- CaMg15Si8 (F-43m, #216): r2SCAN meta-GGA bulk modulus K 56 GPa
- HoY3Cu4Ge4 (P63mc, #186): r2SCAN+rVV10 bulk modulus K 87 GPa
- GaPO4 (gallium phosphate) (Cmmm, #65): r2SCAN meta-GGA bulk modulus K 249 GPa
- Ti3Fe4Ge (P4/mmm, #123): r2SCAN meta-GGA bulk modulus K 217 GPa
- TiV5Ga2 (P-4m2, #115): GGA-PBEsol bulk modulus K 172 GPa
- CdGa2SnAs4 (I-42m): r2SCAN+rVV10 bulk modulus K 65 GPa
- Pd4Al3Ge (R3, #146): r2SCAN meta-GGA bulk modulus K 161 GPa
- Co2Pd3Zn4 (P4/nmm, #129): r2SCAN meta-GGA bulk modulus K 154 GPa
- KCuMnF6 (P42/mmc, #131): r2SCAN+U bulk modulus K 64 GPa
- Ba5B29O4 (C2): r2SCAN meta-GGA bulk modulus K 150 GPa
- chalcopyrite zinc tin arsenide: r2SCAN+rVV10 bulk modulus K 65 GPa
- MnGe2O6 (P42/mnm, #136): r2SCAN meta-GGA bulk modulus K 253 GPa
- Li2Mg4BiSbTe2 (Cm): r2SCAN+rVV10 bulk modulus K 37 GPa
- Ni2Mo3N6 (P63/mcm, #193): r2SCAN meta-GGA bulk modulus K 234 GPa
- Mg2CdSeS2 (Cmc21, #36): r2SCAN+rVV10 bulk modulus K 58 GPa
- Th2TiWN6 (R3): r2SCAN meta-GGA bulk modulus K 186 GPa
- CsClO4 (cesium perchlorate) (P4/ncc, #130): r2SCAN meta-GGA bulk modulus K 17 GPa [lab value: CsClO4 (Pnma): bulk modulus 15 GPa]
- MnFeRu2Al2 (P4/mmm, #123): r2SCAN meta-GGA bulk modulus K 164 GPa
- ZnAl2Se4 (zinc aluminum selenide) (I4122, #98): r2SCAN meta-GGA bulk modulus K 21 GPa [lab value: ZnAl2Se4 (defect chalcopyrite, I-4): bulk modulus 43.7 GPa (second-order Birch-Murnaghan fit, high-pressure X-ray diffraction)]
- Ba3RuNb4O14F (P4bm, #100): r2SCAN meta-GGA bulk modulus K 141 GPa
- LuY5Cu6Ge6 (P31m, #157): r2SCAN+rVV10 bulk modulus K 92 GPa
- MgMn2F6 (P42/mnm, #136): r2SCAN+U bulk modulus K 98 GPa
- NaBaAlWO6 (P1): r2SCAN meta-GGA bulk modulus K 67 GPa
- CoIBr (Cc): r2SCAN+U bulk modulus K 8 GPa
- alpha-zinc pyrovanadate: r2SCAN meta-GGA bulk modulus K 62 GPa [lab value: bulk modulus 58 GPa (powder, synchrotron XRD under pressure)]
- Ba3Os4O12 (Im-3m, #229): r2SCAN meta-GGA bulk modulus K 201 GPa
- hexagonal Laves phase NbFe2: r2SCAN+rVV10 bulk modulus K 179 GPa
- FePdAs3Se (P21, #4): GGA-PBEsol bulk modulus K 136 GPa
- CoNi2B (Pnma): GGA-PBEsol bulk modulus K 258 GPa
- WB2 (tungsten diboride) (R-3m, #166): r2SCAN meta-GGA bulk modulus K 322 GPa [lab value: WB2 (P63/mmc): bulk modulus 349 GPa (powder, ultrasonic)]
- Mn2Co3Ga (Cmmm, #65): r2SCAN meta-GGA bulk modulus K 165 GPa
- NaLi2Cu3Ir2O12 (Pn-3, #201): r2SCAN+U bulk modulus K 124 GPa